compound  symmetry  case  measured  theory  result
GaAl2P2Sb  Cm  -  -  PET-OMat-S (machine-learned potential)  Debye temperature from elastic wave velocities 381.4 K
Cu3SbTe4  P-43m  -  -  PBEsol  Poisson's ratio (Hill) 0.319; longitudinal acoustic velocity (polycrystalline average) 3.387 km s⁻¹; polycrystalline transverse sound velocity 1.746 km s⁻¹; Debye temperature from elastic wave velocities 202.1 K
ilmenite-type MgGeO3  -  -  -  PBEsol  Voigt–Reuss–Hill shear modulus 99.78 GPa; Young's modulus E in the Hill approximation 252.2 GPa; C11 357.1 GPa; C12 138.1 GPa; C13 84.38 GPa
Ti2CuIn  I4/mmm  -  -  r²SCAN  calculated bandgap 0.00 eV
alpha-LiAlO2  R-3m  -  LiAlO2 (P41212): volume = 10.43 Å³/atom (345 K, diffraction)  rSCAN  average volume per atom 7.9 Å³ per atom
AuInSn  P4/nmm  -  -  r²SCAN  average volume per atom 24.5 Å³ per atom
GaAl2N3  I4/mmm  -2.25% biaxial strain in the (100) plane  GaAl2N3 (alloy, P63mc): band gap = 4.87 eV (film, optical transmittance and reflectance)  GW (G₀W₀@PBE)  calculated bandgap 4.31 eV
Li8PtO6  R-3  -  -  LDA  hole conductivity effective mass (directional harmonic mean) 2.341 m₀